{"compound": "polar Pca2₁ phase of Hf0.5Zr0.5O2 with 12.5 cat.% Sm and compensating vacancies on 3.12% of O sites", "system": "stress-free, one quasi-random Hf14Zr14Sm4O62 cell", "method": "LDA", "remark": "not checked against measurements; the polar phase is strongly distorted", "a-axis lattice parameter [Å]": 5.166, "lattice parameter b [Å]": 5.065, "c-axis lattice constant [Å]": 5.093}
{"compound": "MgZn2-type Re2Sc", "expt.": "a = 5.27, c = 8.59 Å (MgZn2 type)", "method": "r²SCAN", "a-axis length [Å]": 5.265, "c lattice constant [Å]": 8.566}
{"compound": "SrTiO3–CaZrO3 perovskite superlattice with (111) orientation", "system": "2 and 2 cation planes in turn, stress-free, space group R3, pseudocubic axes a ≤ b ≤ c", "method": "GGA-PBEsol", "remark": "not checked against measurements", "cell length a [Å]": 3.969, "b [Å]": 3.969, "c lattice parameter [Å]": 3.969, "V/f.u. [Å^3]": 62.51, "mean metal–anion–metal bridging angle between octahedra [degrees]": 156.0, "largest departure of a unit-cell angle from 90° [degrees]": 0.8}
{"compound": "Ru3LaSi2", "space_group": "P6/mmm", "expt.": "a = 5.676, c = 3.558 Å (powder XRD at room temperature)", "method": "r²SCAN", "a-axis length [Å]": 5.939, "c lattice constant [Å]": 3.275}
{"compound": "Zr-alloyed CaTiO3 perovskite with 7 Zr on the Ti sublattice per 8 formula units", "system": "one quasi-random cell, stress-free, space group P-1, pseudocubic axes a ≤ b ≤ c", "method": "LDA", "remark": "not checked against measurements", "cell length a [Å]": 3.925, "b [Å]": 3.936, "c lattice parameter [Å]": 3.937, "V/f.u. [Å^3]": 60.79, "mean metal–anion–metal bridging angle between octahedra [degrees]": 144.9, "largest departure of a unit-cell angle from 90° [degrees]": 2.1}
{"compound": "L10 CdPd", "expt.": "a = 3.028, c = 3.631 Å (diffraction)", "method": "GGA-PBEsol", "a-axis length [Å]": 2.998, "c lattice constant [Å]": 3.665}
{"compound": "wurtzite AlN with 83.3% Ga on the cation sublattice", "system": "stress-free, one quasi-random Ga40Al8N48 cell", "method": "r²SCAN+rVV10", "a-axis lattice parameter [Å]": 3.164, "c-axis lattice constant [Å]": 5.145}
{"compound": "zinc blende ZnO with uncompensated vacancies on 4.17% of the O sites", "system": "stress-free, Zn48O46 cell", "method": "r²SCAN", "remark": "not checked against measurements", "a-axis lattice parameter [Å]": 4.525}